Calculated properties

[PET-OMat-S (machine-learned potential)] BaPdTe (I4_1md, no. 109): compression modulus = 51 GPa
[DFT (r2SCAN)] BaMgAu (P-6m2), La substituting for Ba, 1 in 8: mean density of states in a window of roughly ±0.4 eV centred on EF = 0.747 states/eV per atom
[HISS] nickel diselenide (110) (I4_1/amd, no. 141), 9.7 Å film: work function Φ = 5.48 eV
[DFT (r2SCAN)] B2 PdCu (Pm-3m), Ga substituting for Cu, 6.25% Ga: cell parameter a = 2.983 Å, average bond length at the dopant site (8 nearest neighbors) = 2.561 Å, change in cell volume per atom = 0.299 %
[DFT (PBEsol)] EuFe2Si2 (101) (I4/mmm, no. 139), 10.9 Å film: mean density of states in a window of roughly ±0.2 eV centred on EF = 1.683 states/eV per atom, spin polarization near EF = 48.29 %, largest on-site spin moment = 6.576 μB
[DFT (r2SCAN)] CoNiB2 (C2/m, no. 12): mean density of states in a window of roughly ±0.4 eV centred on EF = 0.417 states/eV per atom, Voigt–Reuss–Hill shear modulus = 143.1 GPa, E_Hill = 370.0 GPa, Voigt-Reuss-Hill Poisson ratio ν_VRH = 0.293, polycrystalline longitudinal elastic wave velocity vl = 8.097 km/s, transverse wave speed cT in a polycrystalline solid = 4.381 km/s
[hybrid DFT (HSE06)] IrAg2CuAl4 (P3m1), neutral Ag-on-Al antisite (next to 3 Ir), 32-atom cell: mean density of states in a window of roughly ±0.4 eV centred on EF = 0.222 states/eV per atom
[hybrid DFT (HSE06)] SrRu2O6 (P-31m, no. 162): calculated largest spacing between adjacent energy levels near the Fermi level = 0.269 eV, calculated occupied-unoccupied gap = 0.269 eV [lab value: band gap = 0.4 eV (single crystal, 10 K, Ru L3 RIXS)]
[DFT (PBEsol)] ScPdAg (Cmcm, no. 63) (remark: without LO-TO splitting): highest phonon wavenumber at q = 0 (without LO–TO splitting) = 247 1/cm
[r2SCAN+rVV10] Ca9Sn3O2 (P-3m1, no. 164), As on the Sn site (site 2 of 2), 1 in 6: calculated largest spacing between adjacent energy levels near the Fermi level = 0.292 eV, calculated occupied-unoccupied gap = 0.000 eV
[MS-B86bl] alpha-TiAu (100), 5.0 Å film: calculated Eg = 0.00 eV
[DFT (r2SCAN)] Mo2Ru5 (R-3m), (11-20) surface, 4.0 Å film: work function Φ = 4.19 eV
[hybrid DFT (HSE06)] CsTiSeS2 (100) (P-1, no. 2), 10.8 Å film: E_surf = 0.24 J/m²
[DFT-LDA] hcp nickel (11-20), 6.1 Å film: work function Φ = 4.95 eV [lab value: Ni (A1 (fcc), Fm-3m): work function = 5.01 eV (photoelectric emission)]
[WC] 211 MAX phase Nb2AlC: mean density of states in a window of roughly ±0.4 eV centred on EF = 0.372 states/eV per atom
[DFT (r2SCAN)] LaRhGa (P4/nmm, no. 129), Pb on the Ga site, 1 in 8: mean density of states in a window of roughly ±0.4 eV centred on EF = 0.680 states/eV per atom
[PBEsol+D3] cesium nonachlorodibismuthate (10-11) (P321, no. 150), 10.8 Å film: ionization energy = 6.30 eV
[PBEsol+DMFT] CuZnCr4S8 (I-4m2, no. 119), neutral S antisite on the Cr site, 28-atom cell: largest lasting magnetic moment of any d shell in the paramagnetic regime = 3.038 μB, largest instantaneous d-shell magnetic moment = 3.274 μB
[MS0] Al2NP (Pmc2_1, no. 26), As on the N site, 1 in 16: calculated largest spacing between adjacent energy levels near the Fermi level = 1.258 eV, calculated occupied-unoccupied gap = 1.258 eV
[DFT (r2SCAN)] rhombohedral CaC6: cell parameter a = 4.329 Å, unit cell dimension c = 13.38 Å, crystal density = 2.573 g/cm³, average nearest-neighbour interatomic distance = 1.616 Å, shortest interatomic distance = 1.443 Å [lab value: a = 4.333, c = 13.572 Å (rhombohedral stage-1 graphite intercalation compound, hexagonal setting, quoted from earlier structure work)]
[HSEsol] InCu3O2 (110) (Cmce, no. 64), 9.2 Å film: ionization energy = 5.03 eV
[hybrid DFT (HSE06)] PdNi4 (100) (I4/mmm, no. 139), 8.9 Å film (remark: doubtful): work function Φ = 4.12 eV
[DFT-LDA] YMoO3 (001) (Pnma, no. 62), 10.4 Å film (remark: not the ground state; doubtful: it includes the strain energy of another functional's geometry): E_surf = 1.86 J/m²
[DFT (r2SCAN)] Cd4Zn2Se5Te (P3m1, no. 156), Sb on the Se site (site 2 of 5), 1 in 15 (remark: doubtful): calculated largest spacing between adjacent energy levels near the Fermi level = 0.399 eV